Simulation summary

| Formula | Symmetry | Case | measured | Theory | Remark | Result |
|---|---|---|---|---|---|---|
| InGa4As2Sb3 | Imm2 | biaxially strained by +1% in the (001) plane | - | MACE-MPA-0+D3(BJ) (machine-learned potential) | - | E_strained − E_unstrained 1.031 meV per atom; avg. in-plane stress (+ = tension) 0.599 GPa |
| RbSrH2F | P4/mmm | - | - | CAM-B3LYP | - | incompressibility 26 GPa |
| NaYBi2O6 | R3 | at the lattice parameters of NaScBi2O6 | - | DFT-HSE06 | - | computed bandgap energy 2.01 eV |
| MgTiGa6 | P4/mmm | - | - | DFT-r2SCAN | - | 300 K lattice-scattering resistivity in the basal plane 22.79 μΩ·cm; phonon-induced electrical resistivity in the c direction at room temperature 18.45 μΩ·cm; λ 0.644; electron mean free path λ (300 K) 5.792 nm |
| InGa2BSb4 | Pm | +3% biaxial strain in the (001) plane | - | r2SCAN+D4 | doubtful: the average over energy may be far from the value at the Fermi level itself, and can even change the other way | mean density of states in a window of roughly ±0.2 eV centred on EF 0.057 states/eV per atom |
| Y2Ga2Al3As7 | R3m | - | - | r2SCAN+D3(BJ) | - | average electron effective mass 0.13 m_e |
| ZrNbMoN3 | P6_322 | - | - | DFT (LDA) | - | computed bandgap energy 0.00 eV |
| FeGaSn | F-43m | - | - | LDA (VWN) | not the ground state; doubtful | mean density of states in a window of roughly ±0.2 eV centred on EF 0.942 states/eV per atom; average Fermi velocity 3.973 10⁵ m/s |
| silicon monophosphide | P-3m1 | - | SiP (Cmc21): band gap = 1.71 eV | HSE06+D3(BJ) | - | computed direct band gap 2.639 eV |
| RuSn2 | I4/mcm | - | - | DFT-r2SCAN | - | ΔHf -0.09 eV per atom |
| Li2CdGeSe2Te2 | Fmm2 | biaxially strained by +1% in the (010) plane | - | DFT-PBEsol | - | computed bandgap energy 0.50 eV |
| CsRbLiInH6 | P3m1 | - | - | DFT-r2SCAN | - | density ρ 3.356 g cm⁻³; nearest-neighbor distance averaged over all atoms 2.198 angstrom; cell length a 6.207 angstrom; unit-cell edge length c 5.134 angstrom; mean distance between the indium site and the 6 closest atoms 1.957 angstrom |
| Sr3Sc2O7 | I4/mmm | - | - | DFT (LDA) | - | mean density of states in a window of roughly ±0.4 eV centred on EF 0.851 states/eV per atom |
| Zr2TiCu | P4/mmm | (100) biaxial strain, ε∥ = +3%, ε⊥ = 0 | - | DFT-HSE06 | - | computed bandgap energy 0.00 eV |
| TaMo2 | Cmcm | on the lattice of WMo2 | - | AM05 | - | mean density of states in a window of roughly ±0.2 eV centred on EF 0.496 states/eV per atom |
| Cd6SeTe5 | P-4m2 | - | - | Stillinger-Weber (force field) | - | G_VRH 21.23 GPa; Young's modulus E in the Hill approximation 54.91 GPa; second-order elastic constant C11 74.51 GPa; second-order elastic constant C12 24.91 GPa; second-order elastic constant C13 33.21 GPa; second-order elastic constant C33 66.62 GPa |